Within PBEsol, W2V2CN3 in Cmmm is found to have a lowest optical phonon at the zone centre (negative if imaginary) of -211.9 cm⁻¹. CsKCa2Sb2 in P4mm was studied in PET-OMAD-S+D3(BJ) (machine-learned potential), where its lowest optical phonon at the zone centre (negative if imaginary) equals 52.37 cm⁻¹. InGaB2N4 in Amm2 (uniaxial strain ∥ [010]: +3.6%) was studied in r2SCAN+D3(BJ)-ATM, where its lowest optical phonon at the zone centre (negative if imaginary) equals -259.4 cm⁻¹, its mean electronic relative permittivity equals 5.927 and its long-wavelength refractive index (mean over directions) equals 2.434. SrAg2PbS4 in I-42m (+0.75% uniaxial strain along [100]) was studied in r2SCAN, where its lowest optical phonon at the zone centre (negative if imaginary) equals 60.03 cm⁻¹. Hf2ZrTa3Ti6 in Cmmm was studied in r2SCAN, where its lowest optical phonon at the zone centre (negative if imaginary) equals -48.72 cm⁻¹. In7N2P4As in R3m was studied in MACE-MPA-0 (machine-learned potential), where its lowest optical phonon at the zone centre (negative if imaginary) equals 25.55 cm⁻¹. Within MACE-MPA-0 (machine-learned potential), Sr2PdPtGe6 in Amm2 is found to have a lowest optical phonon at the zone centre (negative if imaginary) of 64.66 cm⁻¹. YAP (YAlO3) (uniaxial strain ∥ [100]: +2.4%) was studied in PBEsol, where its lowest optical phonon at the zone centre (negative if imaginary) equals 129.4 cm⁻¹, its mean electronic relative permittivity equals 4.144 and its long-wavelength refractive index (mean over directions) equals 2.036. Experimentally, unstrained YAlO3 (Pnma) has a refractive index of 1.96. Experimentally, unstrained YAlO3 (orthorhombic distorted perovskite (Pbnm), Pnma) has an electronic permittivity of 3.625 (single crystal, along b, 300 K, spectroscopic ellipsometry).